Computed values

Tersoff (force field) predicts that high quartz (SiO2) (under biaxial strain of +1% in the (0001) plane) (remark: without LO-TO splitting) has a top zone-centre optical mode of 1234 cm⁻¹. As measured, unstrained SiO2 (P42/mnm) has a highest zone-centre phonon of 966.2 cm⁻¹ (Raman).
DFT (LDA) predicts that ScCu2GaO4 [P-3m1, No. 164] (remark: without LO-TO splitting) has a top zone-centre optical mode of 777 cm⁻¹.
SevenNet-l3i5 (machine-learned potential) predicts that NaLi2F3 [I4/mmm, No. 139] (remark: without LO-TO splitting) has a top zone-centre optical mode of 463 cm⁻¹.
PET-OMat-S (machine-learned potential) gives YScGaN3 [Imm2, No. 44] (remark: without LO-TO splitting) a top zone-centre optical mode of 568 cm⁻¹.